Simulation summary

Q: What does PBEsol give for SnSe in F-43m?
A: The ρ is 4.452 g/cm³, the mean nearest-neighbor separation is 2.882 Å, the lattice constant a is 6.656 Å and the minimum nearest-neighbour distance for Sn is 2.882 Å.
In experiments on SnSe (Pnma), the density is 6.18 g/cm³ (theoretical (fully dense) density).

Q: What does LDA give for As<sub>2</sub>F<sub>2</sub>NbSb in P-6m2?
A: The mean density of states in a window of roughly ±0.2 eV centred on E<sub>F</sub> is 0.306 states/eV per atom.

Q: What does r²SCAN give for Al<sub>6</sub>NbTi<sub>2</sub> in C222?
A: The cell volume per atom is 16.7 Å³/atom.

Q: What does HSE06@PBE give for ordered MgS<sub>0.5</sub>Te<sub>0.5</sub> in P3m1?
A: The theoretical minimum vertical band gap is 2.315 eV.

Q: What does PBE give for TiSnS3Se in P3m1 (remark: doubtful: it includes the strain energy of another functional's geometry)?
A: The heat of formation is -0.74 eV/atom.

Q: What does PET-OMat-S (machine-learned potential) give for TiMoAl4 in Amm2?
A: The bulk elastic modulus is 118 GPa.

Q: What does r²SCAN give for CdZnTe2 in P3m1 (-3% uniaxial strain along [11-20])?
A: The direction-averaged hole mass m<sub>h</sub> (harmonic mean) is 0.256 m₀.

Task: estimate the r²SCAN result for ordered AlP<sub>0.5</sub>As<sub>0.5</sub> in P3m1.
Answer: lattice constant a 3.943 Å, c lattice constant 19.32 Å, ρ 3.060 g/cm³, mean nearest-neighbor separation 2.398 Å, min. Al–1NN distance 2.373 Å and largest Al–ligand distance in the first coordination shell 2.456 Å

Task: estimate the PBE+U result for EuScNi4B4 in P4mm.
Answer: cell volume per atom 12.0 Å³/atom

Task: estimate the LDA result for ordered ZrS<sub>1.5</sub>Se<sub>0.5</sub> in P3m1.
Answer: heat of formation -1.60 eV/atom

Task: estimate the LDA result for orthorhombic bismuth nickelate (+3% biaxial strain in the (001) plane).
Answer: mean density of states in a window of roughly ±0.4 eV centred on E<sub>F</sub> 0.492 states/eV per atom, E<sub>strained</sub> − E<sub>unstrained</sub> 12.55 meV atom⁻¹ and mean biaxial stress (tension positive) 6.387 GPa

Task: estimate the PBEsol result for NiVAsO6 in Cc.
Answer: lattice constant a 9.910 Å, b-axis lattice constant 8.844 Å, c lattice constant 5.466 Å, ρ 4.136 g/cm³, mean nearest-neighbor separation 1.719 Å and cell angle beta (conventional cell) 109.9 deg

Q: What does SevenNet-l3i5 (machine-learned potential) give for A15 Nb3Os in Pm-3n (+2% uniaxial strain along [001])?
A: The cell volume per atom is 17.4 Å³/atom.
In the lab, unstrained Nb3Os (Pm-3n) shows a volume of 16.79 Å³/atom (diffraction).

Task: estimate the WC result for NaFeAs in P4/nmm (remark: doubtful).
Answer: lowest zone-center optical phonon frequency (negative if imaginary) 139.3 cm⁻¹

Q: What does PBE give for Pb<sub>4</sub>SeSnTe<sub>4</sub> in Imm2 (+2.4% uniaxial strain along [001], other dimensions held)?
A: The direction-averaged hole mass m<sub>h</sub> (harmonic mean) is 0.133 m₀, the E<sub>strained</sub> − E<sub>unstrained</sub> is 2.186 meV atom⁻¹ and the uniaxial stress (tension positive) is 0.821 GPa.

Task: estimate the SevenNet-l3i5 (machine-learned potential) result for PbFe2ZrO6 in R3.
Answer: single-crystal elastic constant C44 40.35 GPa, Hill-averaged Poisson ratio 0.322, longitudinal acoustic velocity (polycrystalline average) 5.298 km s⁻¹, transverse wave speed c<sub>T</sub> in a polycrystalline solid 2.715 km s⁻¹ and Θ<sub>D</sub> (elastic) 389.3 K

Task: estimate the r²SCAN result for AuPb<sub>2</sub>Sn<sub>2</sub> in Ccc2.
Answer: mean density of states in a window of roughly ±0.2 eV centred on E<sub>F</sub> 0.491 states/eV per atom

Task: estimate the PBEsol result for hexagonal La2O3 in P-3m1 (+1.5% uniaxial strain along [1-100], other dimensions held).
Answer: theoretical minimum vertical band gap 3.877 eV
In the lab, La2O3 (C-form, Ia-3) shows an optical gap of 5.6 eV (film, onset of strong absorption, UV absorption edge).

Q: What does LDA give for NaCl-type cadmium telluride?
A: The bulk elastic modulus is 66 GPa.
When it is measured, the bulk modulus is 68.7 GPa (6-coordinate, high-pressure phase).

Task: estimate the PBE result for ordered Ge<sub>0.5</sub>Si<sub>2.5</sub>N<sub>4</sub> in Pm (-2.25% uniaxial strain along [001]).
Answer: largest Ge–ligand distance in the first coordination shell 1.845 Å and mean lateral strain ε<sub>lat</sub> 0.632 %

Q: What does r²SCAN give for CaFeO<sub>5</sub>Ta in C2/c?
A: The largest on-site spin moment is 4.010 μ_B.

Q: What does revPBE give for nickel arsenide in F-43m (remark: doubtful)?
A: The mean Fermi velocity ⟨v<sub>F</sub>⟩ is 6.127 10⁵ m/s.

Task: estimate the PBE+SOC result for As<sub>2</sub>BaCoFe in I-4m2 (+1% biaxial strain in the (001) plane).
Answer: mean density of states in a window of roughly ±0.2 eV centred on E<sub>F</sub> 0.572 states/eV per atom

Q: What does PBE give for Cr<sub>4</sub>LaSi<sub>2</sub> in Pnnm?
A: The magnetization M is 0.00 Bohr magnetons per atom.